Calculated properties

* Be2GaSi2N5 (P21): HSE06 theoretical direct gap E_g^dir 6.25 eV
* RbYSiS4 (P21): HSE06 theoretical direct gap E_g^dir 3.95 eV
* Sc2HfN3 (Immm): r²SCAN cell volume per atom 11.4 Å³/atom
* nickel monophosphide (Pbca): r²SCAN formation energy per atom -0.47 eV/atom
* Ba2C3 (C2/m), (001) surface: the study of adsorption in HSE06 (starting from r2SCAN's structures) HSE06 adsorption energy of O 0.11 eV, HSE06 adsorption energy of S -1.59 eV, HSE06 adsorption energy difference ΔE_O* − ΔE_S* 1.70 eV
* NiGaSb (F-43m), (110) facet, NSP calculation: r²SCAN vacuum work function 4.55 eV
* LiN3 (C2/m): r²SCAN cell volume per atom 10.7 Å³/atom
* double perovskite cesium sodium indium chloride: HSE06 theoretical E_g 4.58 eV; vs measured: optical gap 4.9 eV (powder, UV-vis absorption)
* Ca5Y4Ge10 (Cmmm): r²SCAN cell volume per atom 23.4 Å³/atom
* Be2GeSiP4 (I-4): r2SCAN+rVV10 compression modulus 97 GPa
* Tb2CdTe4 (Fd-3m), (210) facet: r2SCAN+rVV10 specific surface energy 0.64 J/m^2
* Sc2ON (I41/amd): GGA-PBEsol compression modulus 203 GPa
* SrCdHf2O6 (P4_2/nmc): r²SCAN compression modulus 184 GPa
* lutetium orthoaluminate perovskite: TASK theoretical direct–fundamental bandgap difference (TASK) 0.10 eV
* gallium orthotantalate (I4_1md): HSE06 formation energy per atom -2.50 eV/atom
* gray antimony (Sb), (01-12) facet: r2SCAN+rVV10 vacuum work function 4.26 eV; vs measured: Sb (rhombohedral, R-3m): work function 4.6 eV
* B2 LaMg: r²SCAN ρ_calc 4.31 g/cm³, formation energy ΔE_cp relative to the most competing phases -6 meV/atom, cohesive energy 2.95 eV/atom, DOS at the Fermi level 1.06 per eV per atom
* LiScNiSn (F-43m): HSE06 theoretical E_g 0.61 eV
* KMg2BiTe (Pnma): HSE06+D3 theoretical direct gap E_g^dir 1.49 eV
* W3TeSe5 (R3m): HSE06 theoretical E_g 1.23 eV
* Ni2CuSn (Fm-3m): HSE06 theoretical E_g 0.00 eV
* NaPd3Si2 (Imm2): r²SCAN ρ_calc 6.76 g/cm³, formation energy ΔE_cp relative to the most competing phases -68 meV/atom, cohesive energy 4.42 eV/atom, DOS at the Fermi level 0.20 per eV per atom; vs measured: density 6.68 g/cm³ (orthorhombic, directly measured, not X-ray density)
* MgAs2O4 (P4_2/mbc), (201) facet: r²SCAN specific surface energy 0.50 J/m^2
* Ca9Y2O12 (P-3m1): HSE06 theoretical E_g 5.49 eV
* MoGa2 (Cmcm): r2SCAN+rVV10 rigidity modulus 110 GPa, Young's modulus E 271 GPa
* AgMn2InTe4 (I-42m): HSE06 theoretical E_g 2.11 eV
* Y8ZrN11 (P4mm): r²SCAN magnetization M 0.00 Bohr magnetons per atom
* Zr3CN2 (P63/mmc): r²SCAN ρ_calc 7.00 g/cm³, formation energy ΔE_cp relative to the most competing phases 22 meV/atom, cohesive energy 7.36 eV/atom, DOS at the Fermi level 0.16 per eV per atom
* dicopper trioxide (Fdd2): r2SCAN+U+rVV10 ρ_calc 6.00 g/cm³, formation energy ΔE_cp relative to the most competing phases 165 meV/atom
* Sr2GaPbN (P2_1/m): r2SCAN+rVV10 magnetization M 0.00 Bohr magnetons per atom
* Hf4Cd3PbN2 (P-3m1): LDA magnetization M 0.00 Bohr magnetons per atom
* AgCuO2 (C2/m): r²SCAN ρ_calc 7.03 g/cm³, formation energy ΔE_cp relative to the most competing phases 28 meV/atom, cohesive energy 3.59 eV/atom, DOS at the Fermi level 0.15 per eV per atom